Task: estimate the RPBE+D3 result for a two-dimensional structure of InGaSSe [#186] (4L) (remark: doubtful).
Answer: CBM depth below vacuum 4.5 eV

Task: estimate the DFT (PBEsol) result for Zn$_{2}$SeTe [#160].
Answer: computed direct band gap 0.494 eV
Experiment gives ZnSe0.5Te0.5 (alloy, F-43m) a band gap of 2.3 eV.

Task: estimate the GFN1-xTB (tight binding) result for a two-dimensional structure of Mo$_{3}$WS$_{8}$ (remark: doubtful: the cell and its end members may not have kept one structure).
Answer: mixing enthalpy ΔH$_{mix}$ with respect to MoS$_{2}$ and WS$_{2}$ in the same 2D structure -3.985 meV/atom

Q: What does DFT (PBEsol) give for a Cl$_{S}$ center in Pt$_{2}$SSe$_{2}$Te [#8] (1 of 6 replaced)?
A: The ΔE$_{sub}$ is 0.4 eV.

Q: What does DFT (PBE) give for a Ge$_{Sn}$ center (6-fold site) in shandite Co$_{3}$Sn$_{2}$S$_{2}$ (1 of 8 replaced)?
A: The ΔE$_{sub}$ is 0.4 eV.

Task: estimate the r2SCAN meta-GGA result for a (010) slab of TiVO$_{4}$ [#31] (d$_{slab}$ = 3.7 Å).
Answer: net magnetization 0.2 μB/atom

Task: estimate the DFT-LDA result for a (11$\bar{2}$0) slab of CdZnTe$_{2}$ [#156] (d$_{slab}$ = 13.3 Å).
Answer: CBM depth below vacuum 4.0 eV

Task: estimate the PBE+D3(BJ) result for a two-dimensional structure of ZnBi$_{2}$Se$_{4}$ [#166] (2L).
Answer: CBM depth below vacuum 4.8 eV

Task: estimate the r2SCAN meta-GGA result for the (0001) surface of alpha-Ga2O3 [R-3c] (11.2 Å film).
Answer: CBM depth below vacuum 3.5 eV
As measured, Ga2O3 (C2/m) has an electron affinity of 4 eV (approximate).

Task: estimate the HSE06 hybrid DFT result for In2PAs [R3m].
Answer: computed bandgap energy 0.8 eV

Task: estimate the HSE06@PBE result for a (100) slab of orthorhombic perovskite BaZrS$_{3}$ (d$_{slab}$ = 10.6 Å).
Answer: computed bandgap energy 2.1 eV
As measured, bulk BaZrS3 (distorted perovskite, Pnma) has a band gap of 1.85 eV (ceramic, optical measurement).

Q: What does HSEsol give for Ga7As2P2Sb3 [P1]?
A: The computed bandgap energy is 1.0 eV.

Task: estimate the HSE06@PBE result for a (11$\bar{2}$0) slab of In$_{2}$GaAlP$_{4}$ [#156] (d$_{slab}$ = 8.1 Å).
Answer: computed bandgap energy 2.4 eV
Measurements on bulk Al0.25Ga0.25In0.5P (alloy, F-43m) find a band gap of 2.25 eV (disordered alloy, at direct-indirect crossover composition).

Task: estimate the r2SCAN meta-GGA result for a S$_{Ge}^{0}$ center in GeS$_{2}$ [#122] (24-atom supercell, Ge-rich conditions) (remark: doubtful: it includes the strain energy of another functional's geometry).
Answer: defect formation enthalpy ΔH$_{f}$ 4.2 eV

Q: What does DFT (PBE) give for a (100) slab of Mg$_{3}$F$_{2}$Br$_{4}$ [#139] (d$_{slab}$ = 7.8 Å)?
A: The surface formation energy is 0.1 J m⁻².

Q: What does r2SCAN meta-GGA give for PdPtGe [Pm]?
A: The V/N is 15 Å^3/atom.

Q: What does SCAN give for a V$_{C}^{0}$ center (site 2 of 2) in Nb$_{2}$CN [#74] (relative to the pure elements, supercell of 32 atoms) (remark: doubtful: it includes the strain energy of another functional's geometry)?
A: The defect formation enthalpy ΔH$_{f}$ is -0.3 eV.

Task: estimate the DFT (PBEsol) result for a (111) slab of Fe [#225] (d$_{slab}$ = 9.8 Å) (remark: doubtful).
Answer: mean nearest-neighbour distance 2.376 angstrom, height difference between the highest and lowest nuclei in the film 7.810 angstrom and minimum distance between any two atoms 2.368 angstrom

Q: What does r2SCAN meta-GGA give for a sheet of NaBiCl4 [C2/m] (1 layer)?
A: The computed direct band gap is 3.428 eV.

Q: What does DFT-LDA give for YGaO$_{3}$ [#155]?
A: The enthalpy of formation is -2.9 eV atom⁻¹.

Q: What does DFT (PBE) give for LaNiZn [#189] (remark: doubtful: it includes the strain energy of another functional's geometry)?
A: The enthalpy of formation is -0.3 eV atom⁻¹.

Task: estimate the DFT (PBEsol) result for a (100) slab of Ti$_{2}$GeSi$_{3}$ [#5] (d$_{slab}$ = 8.4 Å).
Answer: mean nearest-neighbour distance 2.536 angstrom, height difference between the highest and lowest nuclei in the film 6.460 angstrom and minimum distance between any two atoms 2.492 angstrom

Q: What does EAM (force field) give for Fe2Ni3Al5 [C2/m]?
A: The G$_{Hill}$ is 29.60 GPa, the E$_{VRH}$ is 78.39 GPa, the Poisson's ratio ν$_{H}$ in the Hill approximation is 0.324, the aggregate compressional wave velocity V$_{P}$ is 4.662 km/s, the polycrystalline transverse sound velocity is 2.377 km/s and the θ$_{D}$ from elastic constants is 333.9 K.

Task: estimate the r2SCAN meta-GGA result for the (101) surface of ThCr2Si2-type BaRh2As2 [I4/mmm] (3.8 Å film).
Answer: density of electronic states g(E) within roughly 0.2 eV on either side of the Fermi level 1.075 states/eV per atom